DFT-PBEsol gives hexagonal NaBaAs (P-62m) a volume per atom of 29.6 Å³/atom. DFT-PBEsol gives orthorhombic Nb2WMo4 (Fmm2) (under an applied pressure of 4 GPa) a volume per atom of 15.7 Å³/atom. DFT-HSE06 gives Nb4Ir3Rh (Pmmm) a volume per atom of 15.6 Å³/atom. PET-MAD-S 1.6 (machine-learned potential) gives In4AlN4Sb (R3m) (+1% biaxial strain in the (0001) plane) a volume per atom of 17.9 Å³/atom. r2SCAN+D3(BJ) gives monoclinic O2BrF (Cc) (remark: doubtful: two programs disagree under rev-vdW-DF2) a volume per atom of 15.9 Å³/atom. DFT-r2SCAN predicts that orthorhombic TiIrSi (Pnma) (under an applied pressure of 5 GPa) has a volume per atom of 14.2 Å³/atom. MACE-MPA-0 (machine-learned potential) gives hexagonal Co3Ni (P63/mmc) a volume per atom of 10.9 Å³/atom. DFT-HSE06 gives tetragonal EuCo4P3 (P4/mmm) a volume per atom of 13.6 Å³/atom. PET-OMAD-S (machine-learned potential) predicts that LiCN (Cc) (at 0.5 GPa) has a volume per atom of 13.7 Å³/atom. Experiment gives LiCN (Pnma) at ambient pressure a volume of 17.69 Å³/atom (diffraction). rVV10 gives orthorhombic CrCoTe (Cmcm) (under an applied pressure of 4 GPa) a volume per atom of 17.6 Å³/atom. DFT-r2SCAN predicts that tetragonal K6ZnCdH10 (I-42m) has a volume per atom of 18.0 Å³/atom. DFT-PBEsol predicts that tetragonal Ba2CuFeO3S (P4/nmm) (-3.6% (100) biaxial strain) has a volume per atom of 15.3 Å³/atom. PBEsol+SOC predicts that HfPo (P63/mmc) has a volume per atom of 24.6 Å³/atom. In the lab, it shows a volume of 23.95 Å³/atom (diffraction). DFT (LDA) predicts that Rb2GeBr2I2 (I4/mmm) (+2% biaxial strain in the (001) plane) has a volume per atom of 36.9 Å³/atom. DFT-r2SCAN gives tetragonal Sr2FeTaO6 (P4/mmm) a volume per atom of 12.7 Å³/atom. When Sr2FeTaO6 (P21/c) is measured, the volume is 12.57 Å³/atom (diffraction). MS-B86bl gives tetragonal ZrSiS4 (I41/amd) (under an applied pressure of 1 GPa) a volume per atom of 21.3 Å³/atom.